First-principles data

| crystal | symmetry | case | method | result | experiment |
|---|---|---|---|---|---|
| orthorhombic InS | Pbca, #61 | - | r2SCAN+rVV10 | magnetic moment 0.00 μB/atom | - |
| Bi4NiTe3 | R3m | - | r2SCAN+rVV10 | formation energy -0.05 eV/atom | - |
| tetragonal Rh2CaO4 | P4_122, #91 | - | HSE06 hybrid DFT | calculated least direct gap 3.33 eV; calculated band gap with spin-orbit coupling 3.28 eV | - |
| LaBe2B3O8 | P1 | - | HSE06 with spin-orbit coupling | excess of the least direct gap over the band gap by HSE06 with spin-orbit coupling 0.17 eV; narrowing of HSE06's band gap by spin-orbit coupling 0.00 eV | - |
| rhombohedral MgSb2Te4 | R-3m, #166 | - | r2SCAN+rVV10 | magnetic moment 0.00 μB/atom | - |
| tetragonal PtPdSe2 | P4_2/m, #84 | - | r2SCAN meta-GGA | magnetic moment 0.00 μB/atom | - |
| hexagonal Sn4In | P6/mmm, #191 | - | r2SCAN meta-GGA | density 7.17 g/cm³; energy above competing phases 104 meV/atom; cohesive energy 2.98 eV/atom; states at Fermi level 0.49 per eV per atom | - |
| rhombohedral WNbLiO6 | R3, #146 | - | HSE06 hybrid DFT | calculated least direct gap 4.48 eV; calculated band gap with spin-orbit coupling 4.32 eV | - |
| CuInSeS | Pmm2 | - | HSE06 hybrid DFT | calculated least direct gap 0.89 eV | CuInSeS (alloy, I-42d): band gap = 1.2 eV |
| Ra4Ba2Hf5TiO18 | Amm2 | - | r2SCAN meta-GGA | electronic permittivity 4.46; lowest optical vibration 40 cm⁻¹; highest vibration at Γ, with the longitudinal shift 731 cm⁻¹ | - |
| Y2Tc3Ru | P63/mmc | - | r2SCAN meta-GGA | energy above competing phases -33 meV/atom; states at Fermi level 1.03 per eV per atom | - |
| Ba5Pd4Cu4 | R-3m | spin-orbit: if heavy | r2SCAN meta-GGA | resistivity at 300 K of a square wire 8 nm wide in r2SCAN, with any correction for spin-orbit coupling 26.3 μΩ cm | - |